Computed values

When Mg₄VN₄ (No. 215) (+2.4% equibiaxial strain in (110), other strain components zero) is calculated with HSE, the largest atomic spin magnetic moment is 1.053 μ_B.

We ran GGA-PBEsol on SrCd₂As₂ (No. 164) (+2% strain applied along the [11̄00] axis) and found that its energy difference ΔE with respect to the unstrained lattice is 2.534 meV atom⁻¹ and its uniaxial stress (tension positive) is 1.740 GPa.

When BiMnMoO₆ (No. 5) is calculated with r²SCAN, the largest atomic spin magnetic moment is 3.770 μ_B.

We ran PBE+D3 on Zn₅S₄Se (No. 160) (-1% strain applied along the [0001] axis) and found that its calculated VBM–CBM gap is 2.04 eV.

We ran GGA-PBEsol on GaB₃N₂P₂ (No. 156) and found that its density ρ is 3.929 g/cm³, its mean nearest-neighbour distance is 1.799 Å, its a-axis lattice constant is 3.046 Å, its unit-cell edge length c is 10.11 Å and its average distance from the Ga site to its 4 nearest neighbors is 1.916 Å.

When ScSr2VO6 (P4/mmm) is calculated with PET-OMat-S (machine-learned potential) (remark: without LO-TO splitting), the highest-frequency Γ mode without LO–TO splitting is 733 cm⁻¹.

When ZrVSi2 (Pmc21) is calculated with GGA-PBEsol (remark: doubtful: it includes the strain energy of another functional's geometry), the E_f is -0.63 eV atom⁻¹.

We ran PET-OMAD-S (machine-learned potential) on PtAu (No. 187) (+2.25% biaxial strain parallel to (0001)) (remark: without LO-TO splitting) and found that its highest-frequency Γ mode without LO–TO splitting is 179 cm⁻¹.

We ran GGA-PBE on TiAs (P63/mmc) and found that its a-axis lattice constant is 3.651 Å, its unit-cell edge length c is 12.10 Å, its density ρ is 5.840 g/cm³ and its mean nearest-neighbour distance is 2.568 Å. Experimentally, it has a = 3.64, c = 12.06 Å (powder).

When 27R-carborundum is calculated with SevenNet-l3i5 (machine-learned potential), the E_f is -0.27 eV atom⁻¹. In the lab, SiC (phase not stated) shows a formation enthalpy of -65.3 kJ/mol (298 K).

When LaPd₂In (No. 194) is calculated with r²SCAN, the a-axis lattice constant is 4.667 Å, the unit-cell edge length c is 9.388 Å, the density ρ is 8.751 g/cm³, the mean nearest-neighbour distance is 2.860 Å, the shortest Pd nearest-neighbour distance is 2.790 Å and the maximum first-shell Pd–neighbour separation r_max is 3.246 Å. When LaPd2In (P63/mmc) is measured, a = 4.644, c = 9.354 Å (293 K, diffraction).

We ran EAM (force field) on mu-Mo₆Co₇ (-0.8% biaxial strain parallel to (0001)) and found that its atomic volume is 13.5 Å³ per atom. As measured, unstrained Mo6Co7 (R-3m) has a volume of 12.90 Å³/atom (diffraction).